wurtzite cadmium(II) telluride / PBEsol / volume per atom 34.3 A^3/atom; vs measured: CdTe (F-43m): volume = 34.01 Å³/atom (diffraction)